DFT results

r2SCAN gives a DyTaN₂(101̄0) slab [P6₃/mmc] a work function of 3.03 eV.

r²SCANh gives CdGa20P20S [P3] a mean atomic volume of 20.4 Å^3/atom.

HSE06 predicts that LaYMgSiO₆ [P2₁] has a mean atomic volume of 10.7 Å^3/atom.

r2SCAN gives CrMoN₄ [Pmmn] a theoretical density of 6.54 g cm⁻³, a formation energy with respect to competing phases of 166 meV per atom and an energy of cohesion of 5.06 eV per atom.

r²SCAN+U, Reuss's bound at 300 K gives Zn₃FeB₆O₁₃ [Cm] a r2SCAN+U Reuss bulk modulus B_R at room temperature of 191.4 GPa.

HSE06 predicts that K₂Pd₃Te₄ [Fddd] (temperature: 300) has a maximum directional lattice thermal conductivity κ_lat at room temperature (BTE with HSE06 force constants) of 0.47 W/(m·K), an average lattice thermal conductivity without isotope scattering at room temperature from the Boltzmann transport equation using HSE06 of 0.36 W/(m·K), a four-phonon scattering fraction for heat-carrying phonons at room temperature (BTE, HSE06) of 20.0 %, a HSE06 BTE mean free path Λ_50 at 50% thermal conductivity accumulation at room temperature of 5.0 nm, a κ_ph(300 K) along a from HSE06 Boltzmann transport calculations of 0.43 W/(m·K) and a lattice thermal conductivity along the b axis at room temperature from the Boltzmann transport equation with HSE06 of 0.47 W/(m·K).

r²SCAN+rVV10 gives Cu2Se [P-1] a shear modulus μ of 14 GPa and a modulus of elasticity of 40 GPa.

Boltzmann equation in r²SCAN+U gives GaMoO₃ [P6₃/mmc] (temperature: 300) (remark: without scattering by spins) a κ_l,avg at room temperature from r²SCAN+U of 51.5 W/(m·K), a minimum over directions of the lattice thermal conductivity κ_l at room temperature from Boltzmann transport using r2SCAN with a Hubbard U correction of 43.96 W/(m·K) and a lattice thermal conductivity anisotropy κ_max/κ_min at room temperature (r2SCAN+U, BTE) of 1.26.

r²SCAN, for the best-conducting or the mean polarisation predicts that Sc₅HfTi₂N₈ [P2/m] has an energy of the lowest-lying plasmon mode for the most conducting or the mean polarization of 1.94 eV.

Boltzmann equation in the hybrid HSE06 predicts that MgAlAsSe [Pmm2] (temperature: 300) has an average lattice thermal conductivity at room temperature (HSE06) of 16.2 W/(m·K), a min. principal κ_L (300 K, BTE, HSE06) of 11.75 W/(m·K), a ratio of largest to smallest principal lattice thermal conductivity at room temperature from the phonon Boltzmann equation at the HSE06 level of 1.83, an average phonon linewidth-to-frequency ratio at room temperature from the Boltzmann transport equation with HSE06 of 0.49 % and a κ_C/(κ_P + κ_C) at room temperature (phonon BTE, HSE06) of 1.89 %.

HSE06 gives Mg₂Mo₃O₈ [P6₃mc] an ε_∞ of 5.10, a minimum optical phonon frequency at q = 0 of 78 cm-1 and a max. Gamma-point phonon frequency (incl. LO/TO splitting) of 878 cm-1.

r²SCAN+U+rVV10, with HSE06's ε∞ predicts that Ba₂CuF₆ [Cmce] has a max. Gamma-point phonon frequency (incl. LO/TO splitting) of 561 cm-1 and a summed width of the hyperbolic frequency windows of 301 cm-1.

r²SCAN+rVV10 gives (HXe)(CN) [R3m] a magnetic moment of 0.00 μB/atom.

r2SCAN gives YZr₉O₂₀ [P1] (remark: the magnetic order is undecided) a magnetic moment of 0.03 μB/atom.

r²SCAN+rVV10 gives Rb2LiYCl6 [Fm-3m] a magnetic moment of 0.00 μB/atom.

r²SCAN+rVV10 predicts that ZnIrSbSeS [Pca21] has a mean atomic volume of 19.6 Å^3/atom.

r2SCAN predicts that CaFe3NiP12 [R-3] has a magnetic moment of 0.00 μB/atom.

r2SCAN gives a MoTc₄BeSi₂(110) slab [I4/mcm] an E_surf of 2.48 J/m^2.

HSE06 gives GeSe [P6₃mc] a mean atomic volume of 35.2 Å^3/atom. Experimentally, GeSe (Pnma) has a volume of 22.91 Å³/atom (diffraction).

r2SCAN gives Mg₂CuAgSb₂ [I4̄c2] a theoretical density of 6.12 g cm⁻³ and an energy of cohesion of 2.81 eV per atom.

the bands' velocities (r²SCAN, with PBEsol's spin-orbit correction) predicts that PtCuBe₂ [Fm3̄m] (spin-orbit: if heavy) has a r2SCAN plasma frequency of 8.55 eV.

phonons alone in PBEsol, at 300 K predicts that NiAlSi [F4̄3m] has an electron mean free path at room temperature of 14.5 nm.

HSE06 gives Be₂Si₃CN₄ [P4̄m2] a formation energy per atom of -1.07 eV per atom.

r²SCAN+rVV10 gives an Y₂Bi₁₂O₁₄(TeO₃)₄Te₂S(100) slab [Fmm2] an ionisation energy of 3.86 eV.

HSEsol gives MgBe2As2 [P-3m1] a formation energy per atom of -0.45 eV per atom.

optB86b-vdW gives GeS₂ [C2/c] a calculated minimum direct band gap of 1.50 eV.

r2SCAN gives a LuHfPt₂Sn₂(102) slab [I4̄2d] a work function of 4.12 eV.

r²SCAN+rVV10 predicts that LiNi2Al [Fm-3m] has a mean atomic volume of 11.1 Å^3/atom.

r2SCAN gives a Tm₃Mg₁₁(141) slab [Immm] an E_surf of 0.87 J/m^2.

r2SCAN predicts that AlTaO₄ [Cmmm] has a theoretical density of 7.29 g cm⁻³, a formation energy with respect to competing phases of 57 meV per atom and an energy of cohesion of 6.97 eV per atom. In experiments on AlTaO4 (alumotantite, Pbcn), the density is 7.47 g/cm³.

r²SCAN, of the electrons alone, at long wavelengths predicts that TlLaO₃ [Pnma] has a birefringence δ of 0.068 and a refr. index of 2.349.

r2SCAN gives rock-salt HfN [Fm-3m] a ρ_ph(300 K) along the best-conducting direction (r2SCAN) of 15.64 μΩ·cm, a r2SCAN electrical resistivity anisotropy ratio (max/min) of 1.00, a Ziman resistivity ρ_e-ph at T = 77 K (r²SCAN) of 2.25 μΩ·cm, a phonon-limited (1/ρ)(dρ/dT) at room temperature from r2SCAN of 0.399 % per K, a τ_Drude (300 K, r2SCAN) of 3.6 fs and a r2SCAN plasma frequency of 9.32 eV. Experimentally, HfN (Fm-3m) has a plasma energy of 7.3 eV (film, 295 K, Drude-Lorentz fit to published optical spectra).